Computed values

PBEsol+D3(BJ) predicts that C$_{6}$H$_{4}$Br$_{2}$O$_{2}$S in Pc, monoclinic (remark: doubtful) has a hole eff. mass (directional harmonic avg.) of 6.161 m_e. DFT (PBEsol) gives Co$_{3}$CuMg$_{2}$ in P3m1, trigonal (under an applied pressure of 4.5 GPa) a V/N of 12.3 A^3/atom. HSE06 hybrid DFT predicts that CuAgSn$_{6}$ in R$\bar{3}$, rhombohedral has a calculated E$_{g}$ of 0.00 eV. DD-RSH-CAM predicts that C3H5N5 in P21/c has a calculated E$_{g}$ of 7.28 eV. optB86b-vdW predicts that silver aluminum telluride in I$\bar{4}$2d, tetragonal (under biaxial strain of -1.5% in the (100) plane) has a calculated smallest valence-to-conduction band gap at the same k-point of 1.177 eV. When unstrained AgAlTe2 (chalcopyrite, I-42d) is measured, the band gap is 2.2 eV. M06-2X predicts that RbCrTeO6 in P312 (at 5 GPa) has a calculated E$_{g}$ of 5.25 eV. DFT (PBEsol) gives titanium orthosilicate in Pmmm, orthorhombic (under biaxial strain of -2% in the (001) plane) a calculated E$_{g}$ of 1.23 eV. HSE06 hybrid DFT predicts that strontium tungstate in P2/c, monoclinic (uniaxial ε_[001] = +3%, ε$_{⊥}$ = 0) has a calculated smallest valence-to-conduction band gap at the same k-point of 4.789 eV. r2SCAN meta-GGA gives V4ZrC4 in I4/m a DOS within ~0.2 eV of E$_{F}$ of 0.539 states/eV per atom. r2SCAN+SOC gives HfNbMoS$_{6}$ in R3, rhombohedral (remark: not the ground state) a magnetization M of 0.28 μB/atom. r2SCAN meta-GGA gives In$_{6}$WO$_{12}$ in R$\bar{3}$, rhombohedral (uniaxial [0001] strain of +2.4%) a calculated smallest valence-to-conduction band gap at the same k-point of 2.643 eV. DFT (PBEsol) gives Cs$_{4}$AsI in R$\bar{3}$m, rhombohedral (P2/m ordering, 50% unlike pairs) a ΔE relative to the R$\bar{3}$m configuration of 0.003 meV atom⁻¹. r2SCAN meta-GGA predicts that CsPbBr3 in P4/mbm has a V/N of 40.8 A^3/atom. Measurements on CsPbBr3 (Pnma) find a volume of 39.83 Å³/atom (diffraction). rev-vdW-DF2 gives Sr2NiO2Br2 in I4/mmm (spins alternating (110) planes) a magnetization M of 0.00 μB/atom. DFT (PBEsol) predicts that PdPt$_{4}$Ni$_{3}$ in I4/mmm, tetragonal has a crystal density of 16.53 g/cm³, a mean nearest-neighbour distance of 2.616 angstrom, an a of 3.808 angstrom, a length of lattice vector c of 14.72 angstrom and a mean distance between the palladium site and the 12 closest atoms of 2.702 angstrom. GAM predicts that In4Al2PAs5 in P3m1 (remark: without LO-TO splitting) has a maximum zone-center phonon frequency (no LO-TO splitting) of 405 cm⁻¹. HSE06 hybrid DFT gives Ba$_{2}$Bi$_{2}$O$_{5}$ in P2$_{1}$/c, monoclinic an optical absorption threshold at 10 per micron of 3.986 eV, a reflectance R at λ = 589 nm of 14.81 %, a refractive index at a wavelength of 589 nm of 2.251, an extinction coefficient at 589 nm of 0.000, a refractive index at a wavelength of 193 nm of 2.229 and an extinction coefficient at 193 nm of 1.329. DFT (PBEsol) gives Ta3B2 in P4/mbm a single-crystal elastic constant C33 of 493.6 GPa, a single-crystal elastic constant C44 of 215.9 GPa, a Poisson's ratio (Voigt–Reuss–Hill average) of 0.210, an isotropic aggregate V$_{P}$ of 5.982 km s⁻¹, a transverse sound velocity v$_{t}$ of the polycrystalline aggregate of 3.626 km s⁻¹ and a Debye temperature Θ$_{D}$ from the average sound velocity of 515.6 K. PET-OMat-S (machine-learned potential) gives BaSr$_{4}$Sc in Amm2, orthorhombic a V/N of 49.0 A^3/atom. GW (G₀W₀@HSE06) predicts that monoclinic indium niobate has a calculated smallest valence-to-conduction band gap at the same k-point of 5.356 eV and a median optical transition energy of 9.364 eV. MACE-MPA-0 (machine-learned potential) gives RhCoRu$_{2}$Ni$_{2}$ in Cm, monoclinic a V/N of 12.6 A^3/atom. SevenNet-l3i5 (machine-learned potential) gives Cr4ZrSe8 in P-3m1 (remark: without LO-TO splitting) a maximum zone-center phonon frequency (no LO-TO splitting) of 291 cm⁻¹. DFT-LDA gives ZnAuSb in P6$_{3}$mc, hexagonal a DOS within ~0.2 eV of E$_{F}$ of 0.392 states/eV per atom. HSEsol gives 1T-palladium diselenide (uniaxial [1$\bar{1}$00] strain of -1%) a V/N of 19.1 A^3/atom. Experiment gives unstrained PdSe2 (Pbca) a volume of 21.20 Å³/atom (diffraction). DFT (PBEsol) predicts that NaLiH$_{2}$S$_{2}$ in Pm, monoclinic has an effective mass of electrons of 0.48 m_e. vdW-DF-cx predicts that Ba$_{2}$Pt$_{4}$GeSb$_{3}$ in P$\bar{4}$m2, tetragonal (remark: doubtful) has a DOS within ~0.2 eV of E$_{F}$ of 0.576 states/eV per atom. r2SCAN meta-GGA gives MoFeB$_{2}$ in Pnma, orthorhombic a V/N of 9.2 A^3/atom. r2SCAN+D3(BJ) predicts that Mo2SSe3 in P3m1 (-3% biaxial strain in the (0001) plane) has a V/N of 18.9 A^3/atom. OFR2 predicts that dititanium carbide in P$\bar{3}$m1, trigonal has a DOS within ~0.2 eV of E$_{F}$ of 0.768 states/eV per atom and a mean Fermi velocity ⟨v$_{F}$⟩ of 2.564 10⁵ m/s. HSE06 hybrid DFT predicts that AgZrPd$_{2}$ in P6$_{3}$/mmc, hexagonal has a V/N of 17.9 A^3/atom. WC gives IrPb2 in C2/m a DOS within ~0.2 eV of E$_{F}$ of 0.539 states/eV per atom. DFT (PBEsol) gives Si$_{5}$Ge$_{6}$C in P3m1, trigonal (uniaxial [0001] strain of -0.75%) a calculated E$_{g}$ of 0.00 eV.